Computed values

Q: What does DD-r2SCANH give for Ca2GaNbO6 (I4/m) (on the lattice of Sr2GaNbO6)?
A: The calculated band gap is 5.80 eV.

Q: What does HSE06 give for Sr2MnF6 (Cmce)?
A: The calculated band gap is 5.18 eV.

Task: estimate the HSE06@PBE result for Cd₂SSeTe₂Zn₂ (Amm2) (-2.4% (001) biaxial strain).
Answer: calculated band gap 1.26 eV

Q: What does HSE06 give for F₃Sb (Fm3̄m)?
A: The calculated band gap is 5.04 eV.
In experiments on F3Sb (Ama2), the optical gap is 4.3 eV (UV-vis-NIR absorption edge).

Task: estimate the r2SCAN+rVV10 result for C₆H₄F₈N₂O₆ (P1̄).
Answer: calculated band gap 4.79 eV

Task: estimate the PBEsol result for Cd₆LaSc (P4/mmm) (+1.6% biaxial strain in (001), no Poisson relaxation).
Answer: calculated band gap 0.00 eV

Task: estimate the PBEsol+DMFT result for V4CdO10 (Amm2) (+1.5% uniaxial strain along [001], other dimensions held).
Answer: calculated band gap 0.88 eV

Q: What does HISS give for ReS₂Te₂W (Cm) (external pressure of 4 GPa)?
A: The calculated band gap is 0.00 eV.

Task: estimate the rev-vdW-DF2 result for InPtTi₆ (Pm3̄) (external pressure of 3 GPa).
Answer: calculated band gap 0.00 eV

Q: What does BEEF-vdW give for CrMoPt₆ (P4/mmm) (+2% (100) biaxial strain)?
A: The calculated band gap is 0.00 eV.

Q: What does r2SCAN+D3(BJ) give for F₂Kr (Fm3̄m) (external pressure of 4 GPa) (remark: doubtful: a missing or small moment may come from starting with too little spin, or none)?
A: The calculated band gap is 0.00 eV.

Q: What does mTASK give for 2H-Se₂W (P6₃/mmc) (under +2.25% shear between [11̄00] and [112̄0])?
A: The calculated band gap is 1.52 eV.
In experiments on unstrained Se2W (layer-type, P63/mmc), the band gap is 1.2 eV.